Calculated properties

[HSE] Al3In2PAs4 in I-4m2, #119, pressurized to 2 GPa: computed VBM–CBM gap = 1.91 eV
[GGA-PBEsol] stannite HgCu2GeTe4 in I-42m, #121: computed VBM–CBM gap = 0.00 eV
[HISS] kesterite CZTSe in I-4, #82, [110], [001] shear strain component = +3%: computed VBM–CBM gap = 1.37 eV [measured: unstrained Cu2ZnSnSe4 (tetragonal (kesterite or stannite), I-4): band gap 0.93 eV (300 K, spectroscopic ellipsometry)]
[HSEsol] AlInZn3 in P63mc, #186: computed VBM–CBM gap = 0.00 eV
[GGA-PBEsol] PbSnSi2O8 in P2/m, #10 (remark: doubtful: two programs disagree under PBEsol): computed VBM–CBM gap = 0.78 eV
[HSE] ordered MgS0.6Te0.4 in I-4m2, #119: computed VBM–CBM gap = 2.85 eV
[GW (G₀W₀@HSE06)] Al2Se5 in I4/m, #87, under uniaxial strain of +1% in the [100] direction: computed VBM–CBM gap = 2.76 eV
[GFN1-xTB (tight binding)] Mo4TeSSe6 in Cm, #8 (remark: doubtful: it relaxed to a cell whose proportions differ from the given one's by over 8%): computed VBM–CBM gap = 0.89 eV
[HSE] In2Al2PBi3 in P3m1, #156: computed VBM–CBM gap = 0.00 eV
[rev-vdW-DF2] WAg2Se4 in I-42m, #121: computed VBM–CBM gap = 1.03 eV
[evGW@r²SCAN] lead tetrachloride (PbCl4) in C2/c, #15, pressurized to 1.5 GPa: computed VBM–CBM gap = 4.07 eV
[RS-DDH] BiAlScLiO6 in R3, #146: computed VBM–CBM gap = 3.25 eV
[GGA-PBEsol] HgAgLiSiSe3Te in P1, #1: computed VBM–CBM gap = 0.48 eV
[B1WC] Cd2Mg2Se3Te in Cm, #8: computed VBM–CBM gap = 0.67 eV
[HISS] ScHfB4 in P6/mmm, #191, superlattice period 1 + 1: computed VBM–CBM gap = 0.00 eV
[HISS] AlAu3 in Pm-3m: computed VBM–CBM gap = 0.00 eV
[r²SCAN] Zn2Ba4AsP3 in Cm, #8: computed VBM–CBM gap = 0.94 eV
[HSE] GeAs4STe6 in P-3m1: computed VBM–CBM gap = 0.50 eV
[r²SCAN] In2ZnCu2Se4S in Cm, #8: computed VBM–CBM gap = 0.21 eV
[LDA (VWN)] Zr2HfC2N in P-3m1: computed VBM–CBM gap = 0.00 eV
[MVS] MgRuSn2O6 in C2/m: computed VBM–CBM gap = 0.00 eV
[DD-PBE0] AlSiCN in P3m1, at 4 GPa: computed VBM–CBM gap = 4.60 eV
[GGA-PBEsol] K2SrTa2O7 in I4/mmm, at 9 GPa: computed VBM–CBM gap = 2.10 eV [measured: K2SrTa2O7 (I4/mmm): optical gap 3.8 eV (roughly, at an unstated temperature, by diffuse reflectance, on a powder)]
[HSE] Rb6Fr2TeSe3 in Fmm2, #42: computed VBM–CBM gap = 2.33 eV
[optB86b-vdW] PtGeSi in P4/nmm: computed VBM–CBM gap = 0.00 eV
[r²SCAN] In2Mg6Eu in P4/mmm, #123: computed VBM–CBM gap = 0.00 eV
[r²SCAN] Ni2AgSn in P63/mmc: computed VBM–CBM gap = 0.00 eV
[HSEsol] L12 CrPd3 in Pm-3m (remark: not the ground state): computed VBM–CBM gap = 0.00 eV
[HSE] Ti2SiGe in Pmmm: computed VBM–CBM gap = 0.00 eV
[HSE12+SOC] alpha-germanium: computed VBM–CBM gap = 0.85 eV
[HSE] BaLiSi in P63/mmc: computed VBM–CBM gap = 0.00 eV
[HSE] Ga2InBAs4 in Cm, #8: computed VBM–CBM gap = 0.58 eV